Calculated properties

In3GaSe4 [P3m1]
functional: GW (G0W0 from PBEsol)
calculated smallest direct gap: 0.903 eV

cubic VNiSi [F-43m]
functional: DFT-PBE
magnetic moment: 0.3 μB per atom

orthorhombic TiZr2SiO8 [Cmm2]
functional: TASK
remark: doubtful
electron effective mass: 3.22 electron masses

SnPtS2Se2 [Pm], +2.4% uniaxial strain along [010], other dimensions held
functional: PBE+D3(BJ)
energy relative to the unstrained cell: 5.285 meV/atom
uniaxial stress, positive in tension: 3.278 GPa

triclinic cesium strontium chloride [P1]
functional: HSE06@PBE
calculated band gap: 6.3 eV

Heusler Ni2ZnGe
functional: revPBE
calculated band gap: 0.0 eV

hexagonal lanthanum(III) oxide, ε_[0001] = -2%, uniaxial
functional: DFT-PBE
volume: 16 Å³ per atom
experimental value: unstrained La2O3 (Ia-3): volume = 18.62 Å³/atom (diffraction)

rhombohedral MnZnO3 [R32], ε_biax = +1.5% in the (0001) plane
functional: DFT-r2SCAN
calculated smallest direct gap: 1.854 eV

Fe2RuPd [P4/mmm]
functional: DFT-PBE
remark: not the ground state
volume: 13 Å³ per atom

tetragonal Na2TaNbO6 [P4/mmm]
functional: DFT-PBEsol
bulk modulus: 201 GPa

rhombohedral cadmium metastannate [R32], ε_[1-100] = +0.75%, uniaxial
functional: DFT-PBEsol
electron effective mass: 0.15 electron masses

hexagonal Mo2SSeTe2 [P-6m2], 14% unlike-species pairs, P-6m2 ordering
functional: r2SCAN+rVV10
energy relative to the P3m1 order: 0.889 meV/atom

trigonal MoReSn2S8 [P3m1]
functional: rev-vdW-DF2
volume: 20 Å³ per atom

KHfAsCl2 [P-6m2]
functional: DFT-r2SCAN
hole mass (harmonic mean over directions): 1.981 m_e

C15 SrIr2, ε_[111] = -3.6%, uniaxial
functional: optB88-vdW
remark: doubtful: the average over energy may be far from the value at the Fermi level itself, and can even change the other way
density of states within about 0.2 eV of the Fermi level: 1.018 states/eV per atom

rock-salt tin monotelluride, ε_biax = -2% in the (001) plane
functional: MACE-MPA-0 (machine-learned potential)
energy relative to the unstrained cell: 9.021 meV/atom
mean in-plane stress, positive in tension: -2.322 GPa